Q: What does the study of a defect (r2SCAN, against HSE06's band edges) give for a Ga substitutional on Si (Ga_Si) in chalcopyrite ZnSiAs2?
A: The energy of formation of the defect with the Fermi energy at the gap centre, in the growth limit that favours it is -0.27 eV.

Q: What does r2SCAN+rVV10 give for AgAlSeS (Cc, monoclinic)?
A: The average volume per atom is 22.5 Å³ per atom.

Q: What does DFT-r2SCAN give for NaTa4O8 (Cm)?
A: The average volume per atom is 12.1 Å³ per atom.

Q: What does DFT-r2SCAN give for Sc2Mg2Ti (I4/mmm, tetragonal)?
A: The largest atomic magnetic moment is 1.10 Bohr magnetons, the magnetization is 0.00 T, the abs(P(E_F)) is 0.00 % and the energy by which FM order is favored over the best competing order is -107 meV per magnetic atom.

Task: estimate the r2SCAN+rVV10 result for antiperovskite Y3TlC.
Answer: B_0 85 GPa

Q: What does a search for surface states (r2SCAN+rVV10) give for Al2SbAs (P-4m2, tetragonal) (remark: may differ on a face or cut of like energy)?
A: The calculated intrusion of empty surface bands into the bulk gap is 0.09 eV, the calculated in-gap extent of occupied surface states above the bulk VBM is 0.01 eV and the calculated energy range of the band gap covered by surface states is 0.09 eV.

Q: What does DFT-r2SCAN give for Na5Hf2F13 (C2/m)?
A: The depth of the in-gap state of the self-trapped hole is 4.92 eV and the E_ST (hole) is 1.981 eV.

Q: What does r2SCAN+rVV10 give for the (213) surface of Si2BAs (I-42d, tetragonal) (remark: may be polar)?
A: The surface energy γ is 1.72 J m-2.

Task: estimate the DFT-r2SCAN result for FeSi31B16P16 (C2, monoclinic).
Answer: mass density 2.73 g cm⁻³, formation energy ΔE_cp relative to the most competing phases 86 meV per atom and atomization energy per atom 4.90 eV per atom

Q: What does DFT-r2SCAN give for Be15MnS16 (I-43m, cubic)?
A: The mass density is 2.45 g cm⁻³, the formation energy ΔE_cp relative to the most competing phases is 20 meV per atom and the atomization energy per atom is 4.55 eV per atom.

Q: What does DFT-r2SCAN give for the (102) surface of MnNiAl2 (P4/mmm)?
A: The vacuum work function is 4.72 eV.

Task: estimate the DFT-r2SCAN result for the (411) surface of Al8Ge (I4/mmm, tetragonal).
Answer: surface energy γ 0.92 J m-2

As measured, the (111) surface of SrF2 (Fm-3m) has a surface energy of 0.356 J/m² (single crystal, (111) face, cleavage).
Task: estimate the DFT-r2SCAN result for the (111) surface of cubic SrF2 (Fm-3m).
Answer: surface energy γ 0.44 J m-2

Task: estimate the HSE06+D3 result for CsAlO2 (Fd-3m).
Answer: calculated direct band gap 6.36 eV, calculated band gap including spin-orbit coupling 6.35 eV, mass density 4.87 g cm⁻³ and formation energy ΔE_cp relative to the most competing phases -157 meV per atom

In experiments on MoTe2 (P63/mmc), the volume is 24.96 Å³/atom (diffraction).
Q: What does r2SCAN+rVV10 give for 2H-MoTe2 (P6_3/mmc, hexagonal) (spin-unpolarized)?
A: The average volume per atom is 25.7 Å³ per atom.

Q: What does r2SCANh give for Sn8TaNb7O28 (Cm)?
A: The calculated band gap is 2.53 eV.

Task: estimate the DFT-r2SCAN result for the (11-20) surface of Ti3MoGa2 (P-3m1, trigonal).
Answer: surface energy γ 2.22 J m-2

Task: estimate the DFT-HSE06 result for NaBa3TaO6 (R-3c).
Answer: calculated direct band gap 4.93 eV and calculated band gap including spin-orbit coupling 4.93 eV

Q: What does r2SCAN with spin-orbit coupling give for SiSe2 (P2_1/c, monoclinic)?
A: The proportion of Rashba-type spin texture at the CB edge calculated with r²SCAN is 0.00 % and the valley splitting Δ_v of the valence band edge at the r²SCAN level is 0.000 meV.

Q: What does DFT-r2SCAN give for the (110) surface of Mn5Ga (C2/m, monoclinic) (remark: perhaps lowered by a distortion)?
A: The surface energy γ is 1.56 J m-2.

Task: estimate the DFT-r2SCAN result for the (041) surface of SrPdGa2 (Cmcm, orthorhombic).
Answer: surface energy γ 0.83 J m-2

Task: estimate the DFT-r2SCAN result for YPt4In4 (P6_3/mmc, hexagonal).
Answer: modulus of rigidity 47 GPa and modulus of elasticity 126 GPa

Q: What does DFT-r2SCAN give for Ta7Nb8TlC16 (P-1)?
A: The formation enthalpy is -0.42 eV per atom.

Q: What does DFT-HSE06 give for Cu2Al2Te3Se (C2, monoclinic)?
A: The calculated direct band gap is 2.03 eV and the calculated band gap including spin-orbit coupling is 1.87 eV.

Task: estimate the r2SCAN+rVV10 result for the (100) surface of K3OCl (Pnma, orthorhombic).
Answer: surface energy γ 0.35 J m-2

Task: estimate the RPBE result for the (101) surface of L10 MnPt.
Answer: DFT-RPBE adsorption energy E_ads of H -0.40 eV, RPBE E_ad(CH3) 0.82 eV and relative adsorption energy E_ad(H) − E_ad(CH3) at the RPBE level -1.22 eV

Q: What does DFT-r2SCAN give for the (101) surface of HfTi5C4 (C2/m, monoclinic)?
A: The r²SCAN adsorption energy E_ads of molecularly adsorbed H2O is -1.24 eV.

Q: What does r2SCAN+rVV10 give for BiInTe2 (R-3m, rhombohedral)?
A: The mass density is 7.28 g cm⁻³, the formation energy ΔE_cp relative to the most competing phases is 45 meV per atom, the atomization energy per atom is 2.82 eV per atom and the DOS at the Fermi level is 0.02 per eV per atom.

Q: What does r2SCAN+rVV10 give for Pb31SnSe32 (Pm-3m, cubic)?
A: The B_0 is 54 GPa.

Task: estimate the DFT-r2SCAN result for the (120) surface of Ba2Ni3N2 (Aea2).
Answer: surface energy γ 0.81 J m-2

Task: estimate the DFT-HSE06 result for Mg2ZnO3 (Immm, orthorhombic).
Answer: formation enthalpy -2.34 eV per atom

Q: What does DFT-r2SCAN give for the (001) surface of Ba4AlSi3 (Pmm2, orthorhombic) (remark: on the second side of (001), N next to Ba, H to Ba and Si)?
A: The DFT-r2SCAN reaction barrier for NH3 dissociation from the adsorbed molecular precursor is 0.71 eV, the r2SCAN activation energy for NH3 dissociation from the gas phase is 0.20 eV, the adsorption energy ΔE_ads of NH3 dissociated into neighboring fragments, calculated with r2SCAN is -0.82 eV and the NH3 dissociation TS energy (r2SCAN) is 0.199 eV.